Computed values

- YCoSi in P4/nmm: PET-OMat-S (machine-learned potential) bulk modulus 90 GPa
- PdPt in C2/m: HSE12s volume 14.9 Å³/atom
- Ti₄GeC₂P in P6̄m2: LAK (remark: doubtful: the average over energy may be far from the value at the Fermi level itself, and can even change the other way) density of states within about 0.2 eV of the Fermi level 0.376 states/eV per atom
- alpha-tungstia in P4/ncc, +1% biaxial strain in the (001) plane: hybrid DFT (HSE06) (remark: doubtful) calculated band gap 1.74 eV; vs observed: unstrained WO3 (phase not stated): band gap = 2.7 eV (indirect, approximate)
- Na₂LiRhH₆ in P3̄m1: PET-OMat-S (machine-learned potential) formation energy -0.39 eV/atom
- Ba₂SrPbTeS₃ in Pm: hybrid DFT (HSE06) (remark: doubtful: it includes the strain energy of another functional's geometry) energy of mixing from Ba2SrPbTe4 and Ba2SrPbS4 in the P2/m structure 26.78 meV/atom
- RbICl in P1̄: DFT-LDA (remark: doubtful) volume 35.8 Å³/atom
- RhNiAg₄ in Pmmm, on the lattice of RhPdAg4: N12 density of states within about 0.2 eV of the Fermi level 0.798 states/eV per atom, largest spin moment on one atom 0.516 μB
- boron nitride in P6̄m2, -4.5% uniaxial strain along [1-100], other dimensions held: r²SCAN+rVV10 lowest optical phonon at the zone centre (negative if imaginary) 44.47 cm⁻¹
- Nb₄Ge₃Sn in Pm: r²SCAN+SOC formation energy 0.03 eV/atom
- Ta₂TiV₂N₅ in P3m1: r²SCAN+SOC volume 9.7 Å³/atom
- L12 Fe₃Ga in Pm3̄m, +2% biaxial strain in the (001) plane: vdW-DF2 density of states within about 0.2 eV of the Fermi level 0.533 states/eV per atom, mean Fermi velocity 2.667 10⁵ m/s, spin polarisation near the Fermi level -39.14 %, largest spin moment on one atom 2.415 μB, energy relative to the unstrained cell 2.327 meV/atom, mean in-plane stress, positive in tension 1.510 GPa; vs observed: unstrained Fe3Ga (Fm-3m): ordered moment = 1.5 μB (for Fe, 298 K, site A)
- Ru₂AgGa₄ in I4/mmm: BEEF-vdW calculated band gap 0.00 eV
- LiMoOsAl in F4̄3m: MS0 calculated band gap 0.00 eV
- scheelite-type CaMoO4 in I41/a, +1% biaxial strain in the (110) plane, other dimensions held: DFT (PBEsol) calculated band gap 3.38 eV; vs observed: unstrained CaMoO4 (I41/a): band gap = 4.76 eV (single crystal, optical absorption edge)
- In₂Al₂AsP₃ in P4̄m2: PET-OMAD-S (machine-learned potential) elastic constant C44 44.71 GPa, Poisson's ratio (Hill average) 0.290, Vickers hardness (empirical estimate) 5.160 GPa, longitudinal speed of sound in a polycrystal 5.373 km/s, transverse speed of sound in a polycrystal 2.923 km/s, elastic Debye temperature 339.3 K
- SrCaCu₄Si₄ in Cmmm: DFT-LDA formation energy -0.45 eV/atom
- MgHg₂Se₃ in Cmc2₁: DFT (r2SCAN) volume 28.4 Å³/atom
- Ru2Ga3 in I4/mmm: DFT (PBEsol) (remark: without LO-TO splitting) highest zone-center phonon frequency 238 cm-1
- ε-Ag₃Sn, +0.75% uniaxial strain along [010]: PET-MAD-S 1.6 (machine-learned potential) lowest optical phonon at the zone centre (negative if imaginary) 57.21 cm⁻¹
- Y₂Zr₂PbSb in Imma: DFT (r2SCAN) volume 26.2 Å³/atom
- Ti₅Rh₃ in P4/mmm: PET-OMat-S (machine-learned potential) volume 15.3 Å³/atom
- Be₂Hg₂Se₃S in Pm: hybrid DFT (HSE06) calculated band gap 1.47 eV
- MgCu₂SnTeSe₃ in Cm: DFT (r2SCAN) (remark: doubtful: the gap is so narrow that the bands may be inverted) mean electron effective mass 0.06 m_e
- FePt₂ in Immm: MACE-MPA-0 (machine-learned potential) (remark: without LO-TO splitting) highest zone-center phonon frequency 187 cm-1
- cadmium(II) selenide in P4₂/mnm, +1.2% shear strain between [110] and [001]: HSE12 (remark: without LO-TO splitting) highest zone-center phonon frequency 192 cm-1
- hexagonal indium mononitride, +1.5% shear strain between [1-100] and [0001]: PET-OMAD-S (machine-learned potential) energy relative to the unstrained cell 0.495 meV/atom, shear stress 0.667 GPa
- K₂MgGeSeS₃ in Cm: hybrid DFT (HSE06) (remark: doubtful: it includes the strain energy of another functional's geometry) energy of mixing from K2MgGeSe4 and K2MgGeS4 in the I-42m structure 3.709 meV/atom
- WSSe in P3m1: r²SCAN+D3(BJ) (remark: doubtful: two programs disagree under rVV10) lattice constant c 25.49 Å
- Mn₃Pb in Pm3̄m: PBEsol+DMFT (remark: not the ground state) largest lasting moment of a d shell in the paramagnet 3.703 μB, largest instantaneous moment of a d shell 3.812 μB
- Cd₂HgZnSe₃S in Pmm2, +1.2% biaxial strain in the (001) plane: DFT-LDA volume 25.3 Å³/atom
- MgSc₃O in Pmmm: rMS-RPBEl density of states within about 0.2 eV of the Fermi level 0.677 states/eV per atom